ScIn3O6 in #146; PBEsol; theoretical band gap 2.26 eV
B2 TiCu; r2SCAN; mean Fermi velocity 3.789 10⁵ m/s; largest spin moment on one atom 0.590 μB
MgCu2 Laves phase, at 15 GPa; PBE; volume 12.9 Å³/atom [observed: MgCu2 (Fd-3m) at ambient pressure: volume = 14.42 Å³/atom (diffraction)]
Al3B3N4As2 in P3m1; PBE+D3(BJ) (remark: doubtful: the cell may not be fully relaxed); density 2.700 g/cm³; lattice constant c 26.79 Å
face-centered cubic Ge, at 1.5 GPa; PET-MAD-S 1.6 (machine-learned potential); volume 18.7 Å³/atom [observed: Ge (Fd-3m) at ambient pressure: volume = 22.63 Å³/atom (298 K, diffraction)]
ordered In0.4Al0.6P in #160; PBE; volume 22.9 Å³/atom
CuPt-ordered In0.5Ga0.5As; PBEsol (remark: without LO-TO splitting); highest zone-center phonon 246 cm-1
SiGe in Imm2; MACE-MPA-0 (machine-learned potential); bulk modulus 79 GPa
MgBe3O4 in #156; PBE; bulk modulus 170 GPa
LiLaSb2 in #129, -0.75% biaxial strain in the (001) plane; PBEsol; volume 25.5 Å³/atom
Ca2VN3 in C2/c; PET-OMAD-S (machine-learned potential); volume 13.7 Å³/atom [observed: volume = 14.09 Å³/atom (293 K, diffraction)]
ordered Ta0.5Nb0.5N in #25; PET-OMat-S (machine-learned potential); formation energy -1.17 eV/atom
ScAs in #225, on the lattice of HoAs; PBEsol; density of states within about 0.2 eV of the Fermi level 0.139 states/eV per atom
ZrS2, 2D sheet, +2% biaxial strain in its plane; PBE (remark: without LO-TO splitting); highest zone-center phonon 318 cm-1
LaInPb in #109; revPBE; volume 33.8 Å³/atom
Ag3Cu3Sn2 in #25, -1.5% biaxial strain in the (001) plane; PBEsol; density of states within about 0.2 eV of the Fermi level 0.284 states/eV per atom; energy relative to the unstrained cell 2.344 meV/atom; mean in-plane stress, positive in tension -1.153 GPa
Mg3Se2Te in #156, -1.5% biaxial strain in the (0001) plane; PBEsol; energy relative to the unstrained cell 2.929 meV/atom; mean in-plane stress, positive in tension -1.043 GPa
VNiF in R3m, -1.5% biaxial strain in the (0001) plane; PBE; lattice constant a 2.581 Å; lattice constant c 17.68 Å; density 6.284 g/cm³; mean distance to the nearest neighbour 2.202 Å; shortest distance from Ni to its first shell of neighbours 2.456 Å; longest distance from Ni to its first shell of neighbours 2.581 Å
Na2HCl in #166, -2.4% biaxial strain in the (0001) plane, other dimensions held; MACE-MPA-0 (machine-learned potential); energy relative to the unstrained cell 4.980 meV/atom; mean in-plane stress, positive in tension -1.921 GPa
ZrMoN2 in #166; SevenNet-l3i5 (machine-learned potential); volume 11.4 Å³/atom
Zr2PtNi in #123; EAM (force field) (remark: doubtful: it relaxed to a cell whose proportions differ from the given one's by over 8%); volume 17.7 Å³/atom
ordered Hf0.5Zr0.5O2 in #166; r2SCAN; theoretical band gap 3.97 eV
CsMgMnF6 in #74; r2SCAN; magnetic moment 0.00 μB/atom
Ba2FeNbO6 in Amm2, spins ferromagnetic; HSE06; magnetic moment 0.50 μB/atom